{"formula": "HfGe", "sg": "P63/mmc", "case": "started as NiAs type", "xc": "PET-OMAD-S (machine-learned potential)", "E_f [eV per atom]": -0.55}
{"formula": "CaAuZn2Si", "sg": "I4mm", "xc": "DFT-LDA", "atomic volume [Å³/atom]": 17.7}
{"formula": "AgAlS2", "sg": "P-4m2", "case": "at 1.5 GPa", "xc": "r2SCANh", "calculated band gap [eV]": 2.83, "experiment": "AgAlS2 (chalcopyrite, I-42d) at ambient pressure: band gap = 3.13 eV"}
{"formula": "Cd3Zn3S4Se2", "sg": "P3m1", "xc": "TASK", "direction-averaged hole mass mh (harmonic mean) [m_e]": 0.503}
{"formula": "Sc4BiSb3Te4", "sg": "I4mm", "case": "on the lattice of Sc4BiSb3Se4", "xc": "HISS", "DOS within ~0.4 eV of EF [states/eV per atom]": 0.310}
{"formula": "rhombohedral BaTiO3", "case": "+0.75% uniaxial strain along [11-20]", "xc": "GGA-PBEsol", "remark": "without LO-TO splitting", "highest Γ-point phonon frequency [cm⁻¹]": 518, "experiment": "unstrained BaTiO3 (R3m): highest zone-centre phonon = 522 cm⁻¹ (single crystal, Raman scattering)"}
{"formula": "Ag2TiSe3", "sg": "Imm2", "xc": "MACE-MPA-0 (machine-learned potential)", "E_f [eV per atom]": -0.54}
{"formula": "Ta10CoCu", "sg": "C2/m", "xc": "MACE-MPA-0 (machine-learned potential)", "Hill-averaged shear modulus GH [GPa]": 50.24, "E_VRH [GPa]": 138.7, "maximum phonon frequency at Γ (simulation cell) [cm⁻¹]": 160.3, "energy relative to the composition-weighted average of Ta5Cu and Ta5Co in their Cmmm forms [meV per atom]": 0.468, "Poisson's ratio from the Hill-averaged bulk and shear moduli": 0.381, "longitudinal sound speed in the polycrystalline material [km/s]": 4.076}